According to r2SCAN, tetragonal Na1 O6 W2 [I4/mmm, no. 139] has a volume of 12.4 Å³/atom.
At the r²SCAN+rVV10 level, nitratine (NaNO3) [R-3c] shows a volume of 11.8 Å³/atom. In experiments on it, the volume is 12.50 Å³/atom (diffraction).
At the PBE level, hexagonal Al2 Ir3 La1 [P6/mmm, no. 191] shows a volume of 17.8 Å³/atom.
At the r2SCAN level, SrLuPt2P2 [P-3m1] shows a volume of 20.1 Å³/atom.
At the r2SCAN level, cubic H6 Ir1 Li1 Sr1 [F-43m, no. 216] shows a volume of 10.9 Å³/atom.
According to HSE06+D3, monoclinic Cl6 In1 Rb2 Y1 [P2_1/c, no. 14] has a volume of 31.9 Å³/atom.
According to r²SCAN+rVV10, hexagonal I1 Sb3 Zr5 [P6_3/mcm, no. 193] has a volume of 22.5 Å³/atom.
At the r²SCAN+U level, Na2LiCoF6 [C2/m] shows a volume of 11.1 Å³/atom.
According to PBE, tetragonal Cd1 Na1 Pb1 [P4/nmm, no. 129] has a volume of 28.9 Å³/atom.
At the r2SCAN level, ScB2 [I41/amd] shows a volume of 10.0 Å³/atom. In the lab, ScB2 (P6/mmm) shows a volume of 10.08 Å³/atom (diffraction).
At the r2SCAN level, tetragonal C1 N1 Ti2 [P4/mmm, no. 123] shows a volume of 9.8 Å³/atom.
At the r2SCAN level, tetragonal Be2 Cu1 Fe1 [P4/mmm, no. 123] shows a volume of 9.6 Å³/atom.
At the r2SCAN level, monoclinic Br5 Li4 Sc1 Te1 [C2/m, no. 12] shows a volume of 24.6 Å³/atom.
At the r2SCAN level, tetragonal B4 Co4 La1 Sc1 [P4/mmm, no. 123] shows a volume of 11.6 Å³/atom.
At the r2SCAN level, tetragonal As1 Ca1 Mg2 N1 [P4/mmm, no. 123] shows a volume of 17.2 Å³/atom.
According to r2SCAN, cubic Be4 Mo1 Re1 [F-43m, no. 216] has a volume of 10.0 Å³/atom.
According to r2SCAN, tetragonal Cd2 Pd5 Ti1 [I4/mmm, no. 139] has a volume of 15.8 Å³/atom.
According to r2SCAN, hexagonal Al3 B1 Ce3 Ni2 [P-62m, no. 189] has a volume of 18.4 Å³/atom.
According to r²SCAN+rVV10, cubic Cl6 Cs1 Ge1 Sc1 [F-43m, no. 216] has a volume of 29.9 Å³/atom.
According to r2SCAN, HoZnCH [P4/nmm] has a volume of 11.6 Å³/atom.
According to r2SCAN, monoclinic Bi1 Li1 O2 [P2/c, no. 13] has a volume of 14.7 Å³/atom. In the lab, Bi1 Li1 O2 (Ibam) shows a volume of 14.51 Å³/atom (diffraction).
According to PBE, ScHfZr2 [P-6m2] has a volume of 23.4 Å³/atom.
According to r²SCAN+U, triclinic F6 La1 Ni1 [P-1, no. 2] has a volume of 11.7 Å³/atom.
At the PBEsol level, LiPdH [P42/mmc] shows a volume of 10.5 Å³/atom.
According to r2SCAN, cubic antiperovskite Ca3SbN has a volume of 22.8 Å³/atom. When it is measured, the volume is 22.87 Å³/atom (diffraction).
At the r2SCAN level, tetragonal hafnium dihydride shows a volume of 8.6 Å³/atom. When it is measured, the volume is 8.77 Å³/atom (diffraction).
At the r2SCAN level, tetragonal Li2 Pt5 Sc2 Zr2 [I4/mmm, no. 139] shows a volume of 17.3 Å³/atom.
According to r²SCAN+rVV10, SrCu2GeSe4 [I222] has a volume of 23.5 Å³/atom.
According to r²SCAN+rVV10, orthorhombic Ba2 Bi1 Li3 Te3 [Pmm2, no. 25] has a volume of 29.5 Å³/atom.
According to r2SCAN, rhombohedral C2 La1 Th1 [R-3m, no. 166] has a volume of 19.4 Å³/atom.
At the r²SCAN+rVV10 level, CrSeI [F-43m] shows a volume of 26.9 Å³/atom.
At the r2SCAN level, tetragonal Nb1 Si1 Zr1 [I4/mmm, no. 139] shows a volume of 18.1 Å³/atom.